Computed values

monoclinic Al5P2AsSb2 (Cm)
functional: HSE06 hybrid DFT
cell volume per atom: 24.1 Å3/atom

trigonal Ga2AlAs2Bi (P3m1)
functional: GAM
lowest zone-center optical phonon frequency (negative if imaginary): 29.63 cm^-1

CsCl-type SrTe (Pm-3m), at 2 GPa
functional: rMGGAC
photon energy at which the absorption coefficient reaches 10 μm⁻¹: 2.471 eV
spectral reflectance at 589 nm: 24.28 %
refractive index at 589 nm: 2.943
extinction coefficient at 589 nm: 0.033
refractive index at 193 nm: 1.706
extinction coefficient at 193 nm: 2.062
measured: SrTe (Fm-3m) at ambient pressure: refractive index 2.408 (at 589 nm)

cubic SrPtF6 (Fm-3m)
functional: HSE06 hybrid DFT
calculated lowest direct band-gap energy E_dir: 4.923 eV

tetragonal Ca2AuCu4As3 (P-4m2), +2.4% (001) biaxial strain
functional: LAK
mean density of states in a window of roughly ±0.2 eV centred on E_F: 0.271 states/eV per atom

monoclinic In4SiO8 (C2/m)
functional: r2SCAN meta-GGA
cell volume per atom: 13.0 Å3/atom

monoclinic Ba2SrIn2As4 (C2/m), +0.8% (001) biaxial strain
functional: HSE06 hybrid DFT
maximum first-shell bond length around indium: 2.849 Å
out-of-plane strain ε_⊥ for the (001) orientation: -0.472 %

trigonal BaScO6I (P312)
functional: SevenNet-0 (machine-learned potential)
bulk modulus B: 68 GPa

trigonal In2GaSe2S (P3m1)
functional: rev-vdW-DF2
cell volume per atom: 27.0 Å3/atom

rhombohedral Y5Ti3N8 (R-3m), C2/m chemical order, 50% hetero-pairs
functional: HSE06 hybrid DFT
remark: doubtful: it includes the strain energy of another functional's geometry
enthalpy of formation: -1.69 eV/atom

double perovskite Ba2MgUO6, +3% (111) biaxial strain
functional: r2SCAN meta-GGA
remark: without LO-TO splitting
highest-frequency Γ mode without LO–TO splitting: 721 cm^-1
measured: unstrained Ba2MgUO6 (Fm-3m): highest zone-centre phonon 753 cm⁻¹ (powder, Raman)

tetragonal Mn3CoNi12 (P4/mmm)
functional: MEAM (force field)
Hill-averaged shear modulus G_H: 76.34 GPa
VRH-averaged elastic modulus E: 200.7 GPa
elastic modulus C11: 247.1 GPa
elastic modulus C12: 146.8 GPa
elastic modulus C13: 147.0 GPa
elastic modulus C33: 246.8 GPa

LaNi4Ag (F-43m)
functional: DFT (PBEsol)
bulk modulus B: 141 GPa

orthorhombic InSbTe3 (Cmm2)
functional: vdW-DF-C09
remark: doubtful: it includes the strain energy of another functional's geometry
enthalpy of formation: -0.17 eV/atom

cubic NaBa2O6Br (Fm-3m), constrained to the NaBa2O6I lattice
functional: DFT (PBEsol)
average nearest-neighbour interatomic distance: 2.095 Å
mean bond length between the Br site and its 6 nearest neighbours: 1.816 Å

orthorhombic YInS3 (Cmc21)
functional: rev-vdW-DF2
median energy of optical transitions: 5.157 eV

La4Y2Ge3Se3 (C2/m)
functional: DFT (PBEsol)
cell volume per atom: 27.1 Å3/atom

orthorhombic NbRuIrCu (Pmmm), +2.4% (001) biaxial strain
functional: revTPSS
mean density of states in a window of roughly ±0.2 eV centred on E_F: 0.907 states/eV per atom
Fermi-surface average of v_F: 2.981 10⁵ m/s
ΔE vs. the undeformed cell: 17.49 meV per atom
average in-plane stress (tensile positive): 8.236 GPa

SbGaO2Se (P4mm), +0.75% biaxial strain in the (001) plane
functional: MS2
remark: doubtful: the pseudopotential, basis or grid may have caused an error
ΔE vs. the undeformed cell: 0.038 meV per atom
average in-plane stress (tensile positive): 1.182 GPa

tetragonal Zr4Ti4ZnAg3 (I4mm)
functional: SevenNet-l3i5 (machine-learned potential)
Hill-averaged shear modulus G_H: 26.42 GPa
VRH-averaged elastic modulus E: 73.18 GPa
elastic modulus C11: 138.1 GPa
elastic modulus C12: 70.80 GPa
elastic modulus C13: 99.01 GPa
elastic modulus C33: 155.3 GPa

tetragonal MnMo3Ga4 (P4/mmm)
functional: PET-OMat-S (machine-learned potential)
remark: not the ground state
cell volume per atom: 15.2 Å3/atom

ZnAl2Se2S2 (P-4)
functional: DFT (PBEsol)
enthalpy of formation: -0.90 eV/atom

tetragonal Rh2Co3 (I4/mmm)
functional: vdW-DF-cx
remark: doubtful: it includes the strain energy of another functional's geometry
enthalpy of formation: 0.07 eV/atom

monoclinic LaBiO3 (C2/m)
functional: N12
electron effective mass: 1.36 m_0

orthorhombic ScNiAl2 (Cmcm)
functional: DFT-LDA
cell volume per atom: 15.1 Å3/atom

C4H5BrN2O (P-1)
functional: PET-OMat-S+D3(BJ) (machine-learned potential)
cell volume per atom: 10.9 Å3/atom
measured: volume 11.53 Å³/atom (293 K, diffraction)

rhombohedral Zn3Al2S5Se (R3), +2% (0001) biaxial strain
functional: r2SCAN meta-GGA
photon energy at which the absorption coefficient reaches 10 μm⁻¹: 4.000 eV
spectral reflectance at 589 nm: 17.29 %
refractive index at 589 nm: 2.424
extinction coefficient at 589 nm: 0.000
refractive index at 193 nm: 2.449
extinction coefficient at 193 nm: 1.647

tetragonal Ba2Ag4Sn3P (P-4m2), applied [110]–[001] shear of +1.5%
functional: DFT (PBEsol)
mean density of states in a window of roughly ±0.2 eV centred on E_F: 0.431 states/eV per atom
ΔE vs. the undeformed cell: 0.276 meV per atom
τ: 0.242 GPa

orthorhombic Ca3FeN3 (Cmcm)
functional: HSE06 hybrid DFT
largest local spin magnetic moment μ_spin: 2.483 μB

monoclinic Pb3Sn2Se2Te3 (C2/m)
functional: PET-OMat-S (machine-learned potential)
remark: without LO-TO splitting
highest-frequency Γ mode without LO–TO splitting: 117 cm^-1

ScCuS2 (R-3m)
functional: HSE06 hybrid DFT
ρ_calc: 3.260 g/cm³
average nearest-neighbour interatomic distance: 2.253 Å
length of lattice vector a: 3.806 Å
c: 21.03 Å
S-site bond distance averaged over the first neighbor shell: 2.142 Å

monoclinic Al2InGa5As7Sb (Pm), +0.5% strain applied along the [001] axis
functional: HSE06 hybrid DFT
remark: doubtful: the result may owe much to the strain of another method's geometry
calculated energy gap: 0.36 eV